[DD-RSH-CAM] hexagonal digallium trisulfide, Cu-for-Ga substitution (site 1 of 2), 1 in 12: calculated largest gap near E_F = 2.972 eV, calculated HOMO-LUMO energy gap ΔE_HL = 2.972 eV [expt.: undoped Ga2S3 (Cc): band gap = 3.2 eV]
[r²SCAN] TiLa2MgO6 (#12), neutral Mg antisite on the La site, 30-atom cell: calculated largest gap near E_F = 2.649 eV, calculated HOMO-LUMO energy gap ΔE_HL = 0.988 eV
[HSE] Na2ScSbSe4 (P2/m), Ge substituting for Sb, 1 in 4: calculated largest gap near E_F = 1.747 eV, calculated HOMO-LUMO energy gap ΔE_HL = 0.000 eV
[DSH] Cs2NaAsBr6 (Fm-3m): calculated largest gap near E_F = 4.223 eV, calculated HOMO-LUMO energy gap ΔE_HL = 4.223 eV
[HSE] VAg3Se4 (#31): calculated largest gap near E_F = 1.082 eV, calculated HOMO-LUMO energy gap ΔE_HL = 1.082 eV
[HSE] dizinc stannate (Zn2SnO4) (#65), P-for-O substitution (3-fold site), 1 in 16: calculated largest gap near E_F = 0.801 eV, calculated HOMO-LUMO energy gap ΔE_HL = 0.000 eV
[r2SCANh] Al5InPAs5 (#156): calculated largest gap near E_F = 1.898 eV, calculated HOMO-LUMO energy gap ΔE_HL = 1.898 eV
[DD-r2SCANH] MoNa3O3F3 (#146): calculated largest gap near E_F = 8.091 eV, calculated HOMO-LUMO energy gap ΔE_HL = 8.091 eV
[TASK] Al3Ga2InAs6 (#146): calculated largest gap near E_F = 1.813 eV, calculated HOMO-LUMO energy gap ΔE_HL = 1.813 eV
[HSE06+D3(BJ)] orthorhombic copper metagermanate (#51), Pt-for-Ge substitution, 1 in 8 (remark: not the ground state): calculated largest gap near E_F = 2.031 eV, calculated HOMO-LUMO energy gap ΔE_HL = 2.031 eV, net spin magnetisation per cell = 8 μB, highest spin magnetic moment among all atomic sites = 0.772 μB [expt.: undoped CuGeO3 (Pmma): optical gap = 3.5 eV (roughly, at an unstated temperature, from the absorption edge)]
[r2SCAN0] MoY6O12 (#148), Se-for-O substitution (next to 4 Y), 1 in 36: calculated largest gap near E_F = 3.308 eV, calculated HOMO-LUMO energy gap ΔE_HL = 3.308 eV
[r2SCAN+rVV10] GeSb4Se7 (P-3m1), Te substituting for Se (site 3 of 4), 1 in 28: calculated largest gap near E_F = 0.228 eV, calculated HOMO-LUMO energy gap ΔE_HL = 0.228 eV
[GGA-PBEsol] ordered In1.5Ga4.5Al6GeAs11 (#1), close pair (remark: doubtful): calculated largest gap near E_F = 0.362 eV
[HSE] CsCuC2 (P42/mmc): calculated largest gap near E_F = 2.819 eV, calculated HOMO-LUMO energy gap ΔE_HL = 2.819 eV
[LDA] Hg3AsS4Cl (#186), O-for-Cl substitution, 1 in 4 (remark: doubtful): calculated largest gap near E_F = 0.364 eV [expt.: undoped Hg3AsS4Cl (P63mc): band gap = 2.41 eV (optical absorption)]
[HSE12] V2HfSrO8 (#12), N-for-O substitution (site 2 of 3), 1 in 32: calculated largest gap near E_F = 2.668 eV, calculated HOMO-LUMO energy gap ΔE_HL = 2.668 eV, net spin magnetisation per cell = 1 μB, highest spin magnetic moment among all atomic sites = 0.627 μB